Computed values

r2SCAN+rVV10 gives a freestanding ZrO2 membrane with (011) faces and 10 cation layers, derived from the polar oIII polymorph (Pca2_1) (polar axis [001], no adsorbates, faces labeled by the initial (as-cut) polarization direction) (remark: not checked against measurements; the film left that phase as it relaxed, and what it became depends on the search) an effective coordination number (ECoN) of cation layer 1 from the positive polar face of 5.6, an effective coordination number (ECoN) of cation layer 2 from the positive polar face of 6.5, an effective coordination number (ECoN) of cation layer 3 from the positive polar face of 6.3, an effective coordination number (ECoN) of cation layer 4 from the positive polar face of 6.4, an effective coordination number (ECoN) of cation layer 5 from the positive polar face of 6.3 and an effective coordination number (ECoN) of cation layer 6 from the positive polar face of 6.3.

rev-vdW-DF2 gives a supported Ni_6 cluster on a single layer of WSe2 (most favorable adsorption geometry found, cluster unreacted with the surface) (remark: the same calculation in r2SCAN+rVV10 missed its lab check; rests on an intact structure that is metastable against reacting with the surface) a single-atom removal energy, referenced to an isolated adatom on the surface of 0.74 eV, a fragmentation energy into adsorbed clusters of 4 and 2 atoms of 1.20 eV and a fragmentation energy into adsorbed clusters of 3 and 3 atoms of 1.13 eV.

PBEsol on rescaled r2SCAN geometries gives a chlorine interstitial in titanium nitride (#225) (lowest-energy site, Cl referenced to HCl with H2 as by-product) (remark: not checked against measurements; the small cell strains the interstitial, raising its energy) a solution energy E_sol excluding zero-point energy of 9.13 eV and a solution energy with zero-point vibrational energy (ZPVE) evaluated at the r2SCAN level of 9.14 eV.

r2SCAN-D4//PBE0-D3(BJ) gives the gas-phase reaction ZrMe4 + H2S → ZrMe3(SH) + CH4 (remark: not checked against measurements; the barrier from the reactants' complex may be much higher) a single-step enthalpy barrier at 298 K from separated reactants of 6.4 kJ mol⁻¹.

rev-vdW-DF2 gives an ordered monolayer of the thiol C11H24S (R-SH → RS* + H*, R = undecyl, H* on a surface anion) on (-111) face of bare monoclinic HfO2 (Γ = 2.29 molecules nm⁻², 1/cell) a number of gauche torsions along the tails, N_g of 0 per cell, an average number of bonds between adsorbate and surface, N_b of 2 per molecule and an average S–Hf bond length (molecule–surface) of 2.74 Å.

HISS predicts that As on N's site next to a vacancy of Ga in wurtzite GaN (P63mc) (net spin 1 μB at charge 0 and 0 μB at charge -1) (remark: the same atoms are lower as another defect; it has rearranged away from the named sites; one charge is never the lowest (negative U); such values missed their lab check) has a Franck–Condon relaxation energy in charge state 0 after a vertical transition from charge state -1 of 1.61 eV and a Franck–Condon relaxation energy in charge state -1 after a vertical transition from charge state 0 of 1.38 eV.

r2SCAN+rVV10 gives the reaction Al(CH3)3(g) → Al(CH3)2* + CH3* (dissociative adsorption) at two bonded surface atoms (bare Ge and bare Ge) on otherwise H-terminated Ge(110) (1.36 nm² simulation cell) (remark: the saddle may be that of another motion) a d(Al–Ge) at the TS (bond formed) of 2.74 Å, a d(C–Ge) at the TS (bond formed) of 2.94 Å, a TS bond length of the Al–C bond that is cleaved of 2.01 Å and a lower bound on the imaginary mode frequency at the first-order saddle point of 49 cm⁻¹.

HISS gives a rhodium atom occupying a silicon lattice site in zincblende Si0.5Ge0.5 (#216) (ordered-alloy cell, N↑ − N↓ equivalent to 1 μB with defect charge 0 and 0 μB with defect charge -1) (remark: the same atoms are lower as another defect) a generalised configuration coordinate offset ΔQ between the 0 and -1 charge states of 3.16 amu^½ Å and a maximum displacement of any atom between the q = 0 and q = -1 geometries of 0.17 Å.

PBEsol predicts that vacancy-compensated Zn-doped wurtzite Al0.67Sc0.33N (Zn on 12.5% of cation sites, vacancies on 4.17% of N sites) (zero stress, one Al26Sc16Zn6N46 SQS supercell, coherent switching path through the planar layered-hexagonal structure) has a spontaneous polarization P_s (half the switched charge along c) of 84.0 μC/cm2.

r2SCAN ΔSCF on r2SCAN+rVV10 geometries gives an N atom (in C6H15HfN2; bonded to 2 C and Hf; accepting an H bond from O) of the adsorbed product of the step O-Hf(NEtMe)3* → O-Hf(NEtMe)(NMeCHMe)* + HNEtMe (earlier: Hf(NEtMe)4 binds at O-H and loses NEtMe as HNEtMe) on α-cristobalite SiO2(101) surface with 4.9 single silanol groups per nm² (adsorbed at an areal density of 0.61/nm²) (remark: not checked against measurements; the product may have lower forms) a N 1s binding energy shift vs. N bound to 2 C and Hf in gaseous TEMAH of 0.39 eV, a N 1s core-level shift in the initial-state approximation, referenced to N bonded to 2 C and one Hf in the free Hf(NEtMe)4 molecule of 0.81 eV and a relaxation contribution to the N 1s chemical shift, referenced to N bonded to 2 C and one Hf in the free Hf(NEtMe)4 molecule of -0.42 eV.

r2SCAN gives F trapped at a vacancy of N in dititanium nitride (#136) (F coordinated by 6 Ti) (remark: not checked against measurements) a binding energy of interstitial fluorine to the vacancy excluding ZPE (positive for attraction) of 0.73 eV and an E_bind(F_i–vacancy) incl. ZPE (attraction positive) of 0.72 eV.

HSE06-D3(BJ)//r2SCAN+rVV10 predicts that the etch step (*N)2SiF2 + CF4(g) → (*N)SiF3 + *N(CF3) (CF4 breaking the Si-N back bond; once the site has reacted with 1 HF) on amorphous Si3N4 with 4.3 F and 4.3 NH per nm² (at the Si that starts bonded to F at 1.58, F at 1.58, N at 1.72 and N at 1.74 Å, whose 1.72 Å bond breaks, 1.16 nm² cell) (remark: not checked against measurements; its edge-sharing tetrahedra may be unusually reactive; one patch of a glass that a learned potential made; one site of one small amorphous model; the surface is metastable, as it has a lower form) has an E(product) − E(separated reactants) of -0.69 eV.

r2SCAN+rVV10 on rescaled rev-vdW-DF2 geometries gives Cu(110) with one top-layer Cu atom replaced by P (remark: the same calculation in rev-vdW-DF2 missed its lab check on pure metals) an energy change on replacing one copper atom with phosphorus drawn from gaseous PH3 less 3/2 H2, the removed atom going to solid copper of -1.29 eV and an E_segr from a like site at 3.7 Å depth to this site (negative if exothermic) of -1.29 eV.

PBEsol (partly with r2SCAN force constants) + T-matrix and Boltzmann transport gives Al on Zn's site in ZnInGaO4 (R3m) (ordered model, charge +1, no free-carrier scattering, 1e20 defects/cm³) (remark: the same calculation in r2SCAN missed its lab check on dopants that give free carriers; the defect's scattering is probably a little low; the real, disordered material conducts heat much less well) a mean phonon relaxation rate due to defect scattering at 0.5 THz of 0.010 ns⁻¹, a mean phonon relaxation rate due to defect scattering at 1 THz of 0.16 ns⁻¹, a mean phonon relaxation rate due to defect scattering at 1.5 THz of 0.99 ns⁻¹, a mean phonon relaxation rate due to defect scattering at 2 THz of 4.2 ns⁻¹, a mean phonon relaxation rate due to defect scattering at 3 THz of 19 ns⁻¹ and a mean phonon relaxation rate due to defect scattering at 4 THz of 36 ns⁻¹.

PBEsol ΔSCF on r2SCAN+rVV10 geometries gives a C atom (bonded to H, 2 C and Ru, and to Ru of the surface) of intact adsorbed (benzene)(1,3-cyclohexadiene)ruthenium on Ru(0001) with one hcp-bound O atom per four top-layer Ru atoms (2×2 periodicity) (adsorbed at an areal density of 0.99/nm²) (remark: its lab check passed, but had no case like this) a BE(C 1s) relative to the Fermi edge with single-line experimental calibration of 284.44 eV.

r2SCAN+rVV10 predicts that the reaction C2H2(g) → C2H2* (addition to dangling bonds; one C atom bonds to each site) at two neighbouring rebonded atoms at a step's foot (bare Si and bare Si) on otherwise H-covered Si(001)-2×1 with rebonded SB steps (4.73 nm² cell) has a zero-point vibrational energy (ZPVE) correction to the barrier height, measured from the adsorbed state of -0.04 eV, a ZPE correction to the apparent activation barrier, measured from the separated reactants of 0.00 eV and a zero-point correction to ΔE_rxn, from the separated reactants to the product of 0.14 eV.

DD-RSH-CAM predicts that interstitial P in rutile SnO2 (P42/mnm) (remark: a lower state may be missing; a further charge may be stable; this method missed its lab check) has a q_max (stable charge states) of 5 e and a minimum stable charge state of 0.00 e.

r2SCAN gives off-center N on Pd's site in palladium monosilicide (#62) (remark: not checked against measurements) a defect formation energy relative to the lowest-energy N site at the Pd-rich limit where a native defect becomes spontaneous of 0.00 eV, a defect formation energy relative to the lowest-energy N site at the Si-rich limit where a native defect becomes spontaneous of 0.00 eV and a relative formation energy of N (most stable site = 0) at chemical potentials midway between the two limits of 0.00 eV.

ωB97X-D3(BJ) gives gaseous TaCl5(NCMe)⁻ (doublet, anion of: (acetonitrile)pentachlorotantalum) a largest ∠Cl–Ta–N of 180 deg.

HSE06-D3(BJ)//r2SCAN+rVV10 gives the reaction [C2H5O]* + Ru(tmm)(CO)3 → [C2H5O]Ru(tmm)(CO)2* + CO (Ru(tmm)(CO)3 = tricarbonyl(trimethylenemethane)ruthenium) at a full inhibitor layer of ethanol (bound by EtOH + OH* → C2H5O* + H2O; 5.4 per nm²) on non-crystalline Al2O3 with 7.2 surface OH groups per square nanometer (1.11 nm² periodic slab model) (remark: not checked against measurements; one patch of a glass that a learned potential made; the slab has a lower form) a transition-state energy referenced to the reactants at infinite separation of 1.62 eV, an activation barrier from the adsorbed state of 2.16 eV, an energy of the adsorbed products relative to the separated reactants of 1.57 eV and a reaction energy between isolated reactants and isolated products of 1.59 eV.

r2SCAN gives 4H-SiC (P63mc) doped with 3.8×10²⁰ cm⁻³ Sb (0.781% of the Si sublattice) (ordered array of neutral impurities on hexagonal (h) sites, 4 nearest-neighbor C, pure host's r2SCAN lattice, local symmetry 3m, spin-orbit coupling neglected) (remark: not checked against measurements; another form is close in energy, and other methods may prefer it) a band velocity renormalization v/v_undoped at the Fermi surface (corrected for Brillouin-zone folding) of 1.01, a band-unfolding weight on the Fermi surface of 90 %, a Sb-projected weight of the band at E_F of 4.4 % and a projected weight of the undoped band on the atom to be replaced, at the Fermi surface of 0.6 %.

PBEsol predicts that ScRh3 (Pm-3m) has a lattice parameter a of 3.872 Å. Measurements on it find a = 3.9 Å (diffraction).

rev-vdW-DF2//r2SCAN+rVV10 predicts that the reaction O(surface) + 2 HF(g) → 2 F(surface) + H2O(g) on fluorinated wurtzite ZnO(0001), with 5.6 bridging F per nm², after replacing 1.8 O per nm² by 2 F each (1.08 nm² cell) (remark: not checked against measurements; a rebuilt layer, which a real surface needn't reach; the polar slab has an unscreened field) has an average reaction energy from zero to this coverage of -1.51 eV and an average reaction energy from 0.9 per nm² to this coverage of -1.43 eV.

ωB97M-V//ωB97X-D3(BJ) predicts that the gas-phase EI fragmentation pathway OsOF3 + e⁻ → OsOF2 + F⁺ + 2e⁻ (remark: not checked against measurements) has an E_th (thermochemical, 0 K) of 20.91 eV.

LDA on rescaled PBEsol geometries predicts that nickel disilicide(110) surface (fluorite structure, unreconstructed, terrace ending in a whole Si-Ni-Si layer, vicinal to (111), second lowest-energy edge termination in PBEsol at midway chemical potentials, whose least coordinated atom is Ni with 4 neighbours, with 1 fewer Si atom per period than the crystal and its terraces would have) (remark: not checked against measurements) has a WF of 4.86 eV.

LAK on r2SCAN geometries gives chlorine-doped In2O3 (Ia-3) with [Cl_O] = 1.9×10²¹ cm⁻³ (4.17% of that sublattice) (periodic dopants in the neutral charge state, lattice vectors of the r2SCAN-relaxed undoped host, spin-orbit effects omitted) (remark: not checked against measurements) an electron Fermi energy (E_F − E_c) with the donors replaced by host atoms and their electrons compensated by jellium of 1.660 eV.

RPBE//r2SCAN+rVV10 predicts that the reaction WOCl4 → WCl4* + O* on clean (110) facet of W (1.13 nm² periodic slab model) (remark: not checked against measurements) has an energy of the adsorbed products relative to the separated reactants of -3.49 eV.

r2SCAN+rVV10 gives the reaction SiH4(g) + H* → SiH3* + H2(g) (exchange with a surface group; the molecule's H atom bonds to the surface group's H atom, and the rest of the molecule stays on the surface) at a surface P atom on GaP(001) 2×2 surface under H coverage (one hydrogen atom per dimer, 1.18 nm² surface cell) (remark: not checked against measurements) an activation energy from the adsorbed state of 1.40 eV, an apparent barrier referenced to separated reactants of 1.15 eV, a reverse activation energy from the adsorbed products of 0.79 eV and an energetic span of the reaction path, desorption included (largest rise from any state to a later one) of 1.40 eV.

transition-state theory on rev-vdW-DF2 on r2SCAN+rVV10 geometries predicts that one Ne atom on free-standing graphene with a divacancy whose 4 rim atoms are replaced by O (remark: not checked against measurements; rough, by a factor of ten or more; no tunnelling) has a log₁₀ of the per-pore translocation rate in s⁻¹ from gas at 25 °C and 1 bar of -40.0 and a log₁₀ of the per-pore translocation rate in s⁻¹ from gas at 400 °C and 1 bar of -14.4.

scalar-relativistic r2SCAN gives the isolated neutral Tc–Pb diatomic system (lead projectile, technetium target at rest, energies in the laboratory system, classical scattering by the repulsive branch of the lowest state identified) (remark: not checked against measurements) a stopping cross section due to elastic nuclear collisions at 312 eV of 778 eV Å², a stopping cross section due to elastic nuclear collisions at 935 eV of 1500 eV Å², a stopping cross section due to elastic nuclear collisions at 3116 eV of 2860 eV Å² and a stopping cross section due to elastic nuclear collisions at 9349 eV of 4810 eV Å².

LAK on r2SCAN geometries gives an O atom (neighbours Zn at 1.91 Å (which has 3 O), Zn at 1.97 Å (4 O), Zn at 2.17 Å (4 O), In at 2.18 Å (5 O); 1.92 Å from the defect) at an O vacancy holding one H (charge 0; as H on metal; the missing O was bonded to 1 In and 2 Zn; nearest metals Zn at 1.8 Å, In at 2.2 Å, Zn at 2.5 Å, Zn at 2.8 Å and Zn at 3.0 Å) in amorphous multicomponent oxide with In, Ga and Zn cations in a mole ratio of 1:3:6 (remark: a learned potential made the glass; it may ionize in a larger cell; this form is never the stable one in HSE06) an atomic s spin population ρ_s in the PAW sphere of 0.009 electrons and a p-projected spin density integrated over the atomic PAW sphere of 0.080 electrons.

CCSD(T)//ωB97X-D3(BJ) gives the gas-phase dissociation WO2(NMe2) → WO(NMe2) + O (remark: not checked against measurements) a bond cleavage energy at 0 K of 7.56 eV.